Calculated properties

Task: estimate the r²SCAN+U+rVV10 result for the (100) triclinic La2CuO2(O2)2 surface (space group P-1) (remark: may be polar).
Answer: E_surf 1.09 J/m^2

Q: What does r²SCAN give for orthorhombic BaSr3Al8 (space group Pmm2)?
A: The ΔEf is -0.29 eV atom⁻¹.

Task: estimate the r²SCAN result for orthorhombic KNb5O13 (space group Fmmm) (NSP calculation).
Answer: volume 15.4 Å³/atom
When KNb5O13 (Pbcm) is measured, the volume is 13.42 Å³/atom (150 K, diffraction).

Q: What does r²SCAN give for tetragonal SmRu2Si2 (space group I4/mmm) (remark: 4f moments left out)?
A: The magnetic moment per atom is 0.00 μ_B/atom.

Task: estimate the r²SCAN result for trigonal Ti2Ta5Ge2C6 (space group P-3m1).
Answer: magnetic moment per atom 0.00 μ_B/atom

Q: What does HSE06 give for tetragonal RbCd2AlTe4 (space group I-42m)?
A: The computed band-gap energy is 0.74 eV.

Q: What does r²SCAN give for the (100) A15 Mo3Ir surface?
A: The E_surf is 3.00 J/m^2.

Q: What does the study of doping limits (r²SCAN+rVV10, against HSE06's band edges) give for GaGeTe (space group R-3m)?
A: The p-type dopability limit above the valence band edge is -0.92 eV and the upper limit of the Fermi level under n-type doping, measured down from the CBM is 0.03 eV.

Q: What does r²SCAN+rVV10 give for tetragonal Na2MgSiS4 (space group I-42m)?
A: The volumetric mass density is 2.39 g/cm³, the decomposition energy ΔEd (compound minus competing phases) is 35 meV atom⁻¹ and the cohesion energy is 3.93 eV atom⁻¹.

Q: What does r²SCAN give for monoclinic Li2CaBr4 (space group C2/m)?
A: The volume is 26.7 Å³/atom.

Q: What does r²SCAN give for trigonal Li3Mg24Zn8Al3HfO40 (space group P3)?
A: The magnetic moment per atom is 0.00 μ_B/atom.

Q: What does r²SCAN give for orthorhombic TiWMnCo3Ge3 (space group Pmn21)?
A: The volumetric mass density is 8.72 g/cm³, the decomposition energy ΔEd (compound minus competing phases) is 91 meV atom⁻¹, the cohesion energy is 4.88 eV atom⁻¹ and the density of states at the Fermi level is 0.08 per eV per atom.

Task: estimate the r²SCAN result for orthorhombic ScNiGe (space group Pnma).
Answer: volumetric mass density 6.34 g/cm³, decomposition energy ΔEd (compound minus competing phases) -59 meV atom⁻¹, cohesion energy 5.04 eV atom⁻¹ and density of states at the Fermi level 0.43 per eV per atom

Task: estimate the HSE06 result for monoclinic CdInAlGeP4 (space group Pc).
Answer: computed direct gap Eg^dir 2.28 eV, computed band gap with SOC 2.09 eV, volumetric mass density 4.12 g/cm³ and decomposition energy ΔEd (compound minus competing phases) 4 meV atom⁻¹

Task: estimate the HSE06 result for orthorhombic zinc orthotitanate (space group Imma).
Answer: computed direct gap Eg^dir 3.53 eV, volumetric mass density 5.31 g/cm³ and decomposition energy ΔEd (compound minus competing phases) 39 meV atom⁻¹
Experimentally, Zn2TiO4 (cubic inverse spinel, Fd-3m) has an optical gap of 3.44 eV (direct Tauc plot, phase assigned within multiphase powder, diffuse reflectance Tauc plot). Experimentally, Zn2TiO4 (spinel, Fd-3m) has a density of 5.32 g/cm³ (X-ray density).

Q: What does RPBE give for NiPt2 (space group P-3m1) (compare: elements)?
A: The RPBE equilibrium volume is 14.64 Å³/atom, the ΔEf (RPBE) is -0.060 eV atom⁻¹ and the largest magnetic moment on any atom in GGA-RPBE is 0.91 μB.

Q: What does r²SCAN+U+rVV10 give for Co9Ti3Si16B2O50 (space group P1)?
A: The shear modulus is 17 GPa and the E-modulus is 44 GPa.

Q: What does r²SCAN give for orthorhombic Pd6B (space group Pmn21)?
A: The ΔEf is -0.16 eV atom⁻¹.

Q: What does r²SCAN+rVV10 give for hexagonal K3Ir9In3Sn8 (space group P-6m2)?
A: The volumetric mass density is 9.38 g/cm³, the decomposition energy ΔEd (compound minus competing phases) is 87 meV atom⁻¹, the cohesion energy is 4.84 eV atom⁻¹ and the density of states at the Fermi level is 0.67 per eV per atom.

Task: estimate the r²SCAN+D4 result for beta-gallium selenide.
Answer: shear modulus 19 GPa and E-modulus 47 GPa

Q: What does PBEsol give for trigonal Ta6CN2 (space group P312)?
A: The ΔEf is -0.94 eV atom⁻¹.

Q: What does HSE06 give for orthorhombic LuAlTe3 (space group Cmc21) (carriers: electrons)?
A: The smallest HSE06 direct gap between the first and second conduction bands near the band edge (up to 5 eV) is 0.29 eV.

Task: estimate the r²SCAN result for the (112) monoclinic YbAlV2O8 surface (space group C2/m).
Answer: E_surf 0.72 J/m^2

Task: estimate the r²SCAN result for orthorhombic Sc5As2 (space group Cmcm) (remark: the magnetic order is undecided).
Answer: magnetic moment per atom 0.01 μ_B/atom

Q: What does DD-r²SCANH with spin-orbit coupling give for monoclinic Ga3F8 (space group Cc)?
A: The smallest vertical gap relative to the band gap Eg, both from DD-r2SCANH is 0.01 eV.

Task: estimate the r²SCAN result for hexagonal LaTaNi2Si2 (space group P63/mmc).
Answer: bulk modulus B 136 GPa

Q: What does HSE06 give for hexagonal Cu2SiO3 (space group P63/mmc)?
A: The computed band-gap energy is 3.69 eV.

Q: What does r²SCAN+U give for cubic Rb2NaCeF6 (space group Fm-3m) (remark: the magnetic order is undecided)?
A: The largest local moment is 0.93 μB, the saturation magnetisation μ_0M_s is 0.06 T and the FM stabilisation energy against the most favourable competing order is 0.0 meV per magnetic atom.

Q: What does r²SCAN give for the (116) tetragonal V6WRu surface (space group I4/mmm)?
A: The E_surf is 3.17 J/m^2.

Q: What does r²SCAN give for orthorhombic CaTa8O18F6 (space group Pmmm)?
A: The ΔEf is -3.24 eV atom⁻¹.

Q: What does r²SCAN give for the (100) orthorhombic Ag2SiTe3 surface (space group Cmc21)?
A: The E_surf is 0.15 J/m^2.

Q: What does r²SCAN give for hexagonal CrCo2 (space group P63/mmc)?
A: The ΔEf is 0.32 eV atom⁻¹.